LaZr2Ir2 (space group I4/mmm, No. 139), under 3 GPa pressure by optB88-vdW → volume 22.5 Å³/atom
A15 Ta3Au (space group Pm-3n, No. 223), +1% axial strain in the [001] direction by PBEsol → volume 17.4 Å³/atom; vs experimental value: unstrained Ta3Au (Pm-3n): volume = 17.78 Å³/atom (diffraction)
Y2SeS2 (space group C2/c, No. 15) by PET-OMat-S (machine-learned potential) → volume 27.3 Å³/atom
Zr2SbS (space group R3m, No. 160) by HSE06 → volume 20.5 Å³/atom
HgBe3S3Se (space group R3m, No. 160), -2% axial strain in the [11-20] direction by vdW-DF2 → volume 18.7 Å³/atom
Mg2In (space group I4/mmm, No. 139) by PBEsol → volume 22.6 Å³/atom
3R-niobium(IV) selenide by r²SCAN+D3(BJ) → volume 22.0 Å³/atom; vs experimental value: volume = 21.62 Å³/atom (diffraction)
CoAl5 (space group P4/mmm, No. 123) by LDA → volume 14.3 Å³/atom
Hg4SSe2Te (space group P2/m, No. 10) by PET-MAD-S 1.6 (machine-learned potential) → volume 24.4 Å³/atom
CaAg4P2 (space group Cmmm, No. 65), under 10 GPa pressure by LDA → volume 15.9 Å³/atom
CsNaAg2Se2 (space group P-3m1, No. 164) by r2SCAN → volume 26.8 Å³/atom
CsIrSe2 (space group P63/mmc, No. 194) by SOGGA11 → volume 25.9 Å³/atom
BiSb3STe5 (space group R3m) by rVV10 → volume 32.9 Å³/atom
Nb4Ir (space group I4/m, No. 87) by HSE06 → volume 16.9 Å³/atom
Ba3SrTa2O9 (space group P-3m1, No. 164), biaxially strained by +1.2% in the (10-10) plane by HISS → volume 15.6 Å³/atom; vs experimental value: unstrained Ba3SrTa2O9 (P63/mmc): volume = 16.34 Å³/atom (diffraction)
LiK3S2 (space group P-4m2) by HSE06 → volume 30.1 Å³/atom